cubic CaF3Rb in #221 by r²SCAN -> shear modulus (VRH average) 29.79 GPa, modulus of elasticity (Hill average) 75.84 GPa, elastic constant C11 124.0 GPa, elastic constant C12 21.49 GPa, elastic constant C44 20.38 GPa [lab value: shear modulus = 27.28 GPa (perovskite, 298 K, Hill average of measured single-crystal constants, ultrasonic pulse)]
cubic F2Sr in #225 by LDA -> me* 0.50 m0
tetragonal O4SiZr in #115 by MACE-MPA-0 (machine-learned potential) -> formation energy -2.7 eV atom⁻¹ [lab value: O4SiZr (zircon, I41/amd): formation enthalpy = -2033.4 kJ/mol, or -3.5125 eV/atom (298 K)]
MnP-type NiSi, under biaxial strain of +2.4% in the (001) plane by MACE-MPA-0 (machine-learned potential) -> total energy per atom referenced to zero strain 10.07 meV per atom, mean in-plane stress (negative in compression) 5.314 GPa
SiGe in I-4m2 by PBEsol -> mean atomic volume 17 Å³/atom
orthorhombic BrCl5Na6 in #65 by PBE -> a-axis lattice constant 5.751 angstrom, b lattice parameter 17.22 angstrom, length of lattice vector c 5.747 angstrom, crystal density 2.305 g/cc, average distance from each atom to its closest neighbor 2.838 angstrom, smallest first-neighbour distance of sodium 2.788 angstrom
monoclinic Al4AsP3 in #6 by PET-MAD-S 1.6+D3(BJ) (machine-learned potential) -> θD from elastic constants 494.1 K
cubic CrO6ReSr2 in #225 by PBE (remark: doubtful) -> calculated E_gap 0.0 eV [lab value: CrO6ReSr2 (Fm-3m): band gap = 0.21 eV (film, optical absorption and electrical transport)]
rhombohedral AlGaInO6Sc in #146, uniaxial strain ε = +1% along [0001] by PBEsol -> calculated minimum direct band gap 3.042 eV
Au2AsPO8 in C2 by PBE -> crystal density 5.432 g/cc, average distance from each atom to its closest neighbor 1.711 angstrom, a-axis lattice constant 7.862 angstrom, b lattice parameter 6.308 angstrom, angle β between the conventional lattice vectors a and c 98.42 deg, average distance from the P site to its 4 nearest neighbors 1.566 angstrom
Hf4SSeTe6, two-dimensional (2D) nanosheet by PBE+D3(BJ) -> vacuum work function 4.7 eV
hexagonal MoS2Te2W in #187 by SevenNet-l3i5 (machine-learned potential) (remark: doubtful: it includes the strain energy of another functional's geometry) -> formation energy -0.4 eV atom⁻¹
CdCl4Zn, two-dimensional (2D) nanosheet by HSE06 -> calculated minimum direct band gap 5.721 eV
α-PbO2-type O2Sn in #60 by SevenNet-l3i5 (machine-learned potential) -> mean atomic volume 12 Å³/atom [lab value: O2Sn (P42/mnm): volume = 11.92 Å³/atom (diffraction)]
orthorhombic BaO6SnZr2 in #25 by SevenNet-l3i5 (machine-learned potential) -> lowest optical phonon frequency at Γ (imaginary shown as negative) 32.65 1/cm
trigonal Al4Ga2N3Sb3 in #156 by rVV10 -> formation energy -0.4 eV atom⁻¹
Fe2Pt3 in I4/mmm, on the lattice of Fe2Ni3 by WC (remark: doubtful) -> spin polarisation near the Fermi level 18.43 %
monoclinic Cl6Cs5Rb in #10 by PET-MAD-S 1.6 (machine-learned potential) -> lowest optical phonon frequency at Γ (imaginary shown as negative) 22.14 1/cm
VZn3 in Pm-3m, -4.5% biaxial strain in the (001) plane, other dimensions held by PBEsol -> electronic density of states near the Fermi level (within about 0.2 eV) 0.448 states/eV per atom, avg. Fermi velocity vF 3.799 10⁵ m/s
monoclinic LaLuNbO8Ta in #3 by r²SCAN -> a-axis lattice constant 5.178 angstrom, b lattice parameter 5.583 angstrom, length of lattice vector c 5.371 angstrom, crystal density 7.699 g/cc, average distance from each atom to its closest neighbor 1.985 angstrom, angle β between the conventional lattice vectors a and c 96.12 deg
orthorhombic Hf2NbO8Ti in #65, under biaxial strain of +1.6% in the (001) plane by PBEsol -> mean atomic volume 12 Å³/atom
cubic Cs2F6MoNa in #225, under biaxial strain of -2.4% in the (111) plane by PBE (remark: without LO-TO splitting) -> ω_max(Γ) 490 1/cm
orthorhombic C3GeSi4 in #25, at 8 GPa by GFN1-xTB (tight binding) -> electronic density of states near the Fermi level (within about 0.2 eV) 0.146 states/eV per atom
trigonal Mo2SSe3 in #156 by LDA -> calculated E_gap 0.6 eV